crystal & symmetry & system & experiment & functional & remark & result \\
\hline
chalcopyrite CuInTe$_2$ & - & - & band gap 0.95 eV & AK13 & - & calculated E$_g$ (direct) 0.730 eV \\
AuLaO2 & R-3m & - & - & PBEsol & - & calculated E$_g$ (direct) 2.527 eV \\
ordered Sn$_{0.5}$Ge$_{0.5}$O$_2$ & I$\bar{4}$m2 & ε$_{biax}$ = +2% in the (001) plane, all other strains zero & - & SCAN+rVV10 & - & calculated E$_g$ (direct) 2.245 eV \\
Sn$_2$Ge$_2$SSe$_3$ & R3m & - & - & AM05 & - & calculated E$_g$ (direct) 0.387 eV \\
PbZn$_3$Te$_4$ & R3m & - & - & PBE0-1/3 & - & calculated E$_g$ (direct) 2.922 eV \\
GaPSe$_4$ & P$\bar{4}$2c & P = 0.5 GPa & - & HSE06+D3 & - & calculated E$_g$ (direct) 2.658 eV \\
YOF & F$\bar{4}$3m & fixed LaOF cell & unstrained YOF (R-3m): band gap 7.2 eV (powder) & OFR2 & - & calculated E$_g$ (direct) 5.035 eV \\
orthorhombic ZnAs & - & P = 16 GPa & - & revM11 & doubtful & calculated E$_g$ (direct) 6.284 eV \\
Lu$_2$Ge$_2$O$_7$ & C2/m & fixed Lu$_2$Si$_2$O$_7$ cell & - & HISS & - & calculated E$_g$ (direct) 7.035 eV \\
InBiTe2 & R3m & - & - & HSE06 & - & calculated E$_g$ (direct) 0.649 eV; hole eff. mass (directional harmonic avg.) 0.249 m_0 \\
Sr$_2$Ca$_4$TeSe$_5$ & C2 & - & - & HSE06 & - & calculated E$_g$ (direct) 3.393 eV \\
ordered AlP$_{0.5}$As$_{0.5}$ & Pmc2$_1$ & uniaxial strain ε = +1% along [100] & - & mBEEF & - & calculated E$_g$ (direct) 2.244 eV \\
1T-HfSe$_2$ & P$\bar{3}$m1 & uniaxial strain ε = +0.8% along [1$\bar{1}$00] & unstrained HfSe2 (1T, P-3m1): smallest direct gap 2.02 eV (reflectivity) & rev-vdW-DF2 & - & calculated E$_g$ (direct) 1.387 eV \\
ordered Ge$_{0.125}$Si$_{0.875}$ & Cm & -1.6% (001) biaxial strain & - & HSE06 & - & calculated E$_g$ (direct) 1.504 eV; E(ε) − E(0) 6.677 meV per atom; average in-plane stress (tensile positive) -3.331 GPa \\
CaZnPH & R$\bar{3}$m & - & - & WC & - & calculated E$_g$ (direct) 1.912 eV \\
OsSi$_4$As$_4$ & P1 & - & - & r2SCAN & - & calculated E$_g$ (direct) 1.796 eV \\
GeF4 & I-43m & at 1 GPa & - & DD-RSH-CAM & - & calculated E$_g$ (direct) 13.67 eV \\
NaAgSe & Cmme & fixed NaAgS cell & - & HSE06 & - & calculated E$_g$ (direct) 3.167 eV \\
AgAlSnS$_4$ & I$\bar{4}$ & - & - & r2SCAN+SOC & - & calculated E$_g$ (direct) 2.191 eV \\
Y$_2$LuAlO$_6$ & R$\bar{3}$ & - & - & HSE06 & - & calculated E$_g$ (direct) 5.859 eV \\
MgI$_2$ & R$\bar{3}$m & - & - & DSH & - & calculated E$_g$ (direct) 5.777 eV \\
FeRu$_3$Ga$_{12}$ & Amm2 & +1.2% (001) biaxial strain & - & evGW0@r2SCAN & - & calculated E$_g$ (direct) 0.444 eV \\
Mg$_3$SSe$_2$ & Immm & ε$_{biax}$ = +2% in the (001) plane, all other strains zero & - & WC & - & calculated E$_g$ (direct) 2.021 eV \\
Cu$_2$MgGeSSe$_3$ & Cm & P = 2 GPa & - & MS2 & - & calculated E$_g$ (direct) 0.655 eV \\
AgC$_2$N$_3$ & Pnma & uniaxial strain ε = -3% along [001] & - & GW (G₀W₀@PBE) & - & calculated E$_g$ (direct) 5.557 eV \\
SrMg$_2$H$_6$ & P4/mmm & P = 8 GPa & - & DD-r2SCANH & - & calculated E$_g$ (direct) 4.922 eV \\
BeCd$_3$STe$_3$ & P3m1 & - & - & PBE0+SOC & - & calculated E$_g$ (direct) 1.600 eV \\
LaScIn2N4 & C2/m & - & - & HSE06 & - & calculated E$_g$ (direct) 2.735 eV \\
SrHOI & P6$_3$mc & P = 1.5 GPa & - & HSE06 & - & calculated E$_g$ (direct) 4.786 eV \\
ZnCdSi$_2$P$_3$As & P1 & - & - & HISS & - & calculated E$_g$ (direct) 2.292 eV \\
ordered Sn$_{0.1}$Si$_{0.3}$Ge$_{0.6}$ & Cm & shear strain of +3.38% between the [010] and [100] directions & - & CAM-B3LYP & - & calculated E$_g$ (direct) 3.419 eV; E(ε) − E(0) 4.035 meV per atom; shearing stress 1.666 GPa \\
Ag$_3$TaSSe$_3$ & R3m & -0.75% (0001) biaxial strain & - & HSE06 & - & calculated E$_g$ (direct) 3.026 eV \\